First-principles data

Calculations on SiO(OH)F (P212121) with r2SCAN+rVV10 yield a volume per atom of 11.8 Å3/atom.

Calculations on MgCuSb (Pnma) with DFT-r2SCAN yield a volume per atom of 19.5 Å3/atom. As measured, MgCuSb (F-43m) has a volume of 19.55 Å³/atom (diffraction).

With DFT-r2SCAN, we obtain for Na2SrSiO4 (P2_13) a volume per atom of 14.2 Å3/atom.

With DFT-r2SCAN, we obtain for TcP2O7 (P21) a volume per atom of 13.2 Å3/atom.

With DFT-r2SCAN, we obtain for Ti2O (P-31m) a volume per atom of 12.1 Å3/atom.

With DFT-PBE, we obtain for HfTaIr (P4/nmm) a volume per atom of 18.8 Å3/atom.

Calculations on ordered K0.4Na1.6O (I4/m) with DFT-r2SCAN yield a volume per atom of 15.4 Å3/atom.

Calculations on FeRhF6 (R-3) with DFT-PBE yield a volume per atom of 13.2 Å3/atom.

With DFT-HSE06, we obtain for Ba2PdO2Cl2 (I4/mmm) a volume per atom of 20.7 Å3/atom.

With DFT-r2SCAN, we obtain for TcO(SO4) (C2/c) a volume per atom of 12.1 Å3/atom.

With DFT-r2SCAN, we obtain for BaRuAsF (P4/nmm) a volume per atom of 20.6 Å3/atom.

With r2SCAN+rVV10, we obtain for RbScTiO4 (P-1) a volume per atom of 14.2 Å3/atom.

Calculations on Ta3Fe2Si3C (P6_3/mcm) with DFT-PBE yield a volume per atom of 13.0 Å3/atom.

Calculations on LaMnO3 (Fdd2) with DFT-PBE yield a volume per atom of 14.3 Å3/atom. When LaMnO3 (Pnma) is measured, the volume is 12.14 Å³/atom (diffraction).

Calculations on CoNiSi (P-62m) with DFT-PBE yield a volume per atom of 10.9 Å3/atom.

Calculations on Ti2TcO6 (P-31m) with r2SCAN+U yield a volume per atom of 10.4 Å3/atom.